DFT-HSE06 predicts that rutile GeO2 (space group P42/mnm) has a volume of 9 Å³ per atom. As measured, GeO2 (P42/mnm) has a volume of 9.26 Å³/atom (diffraction).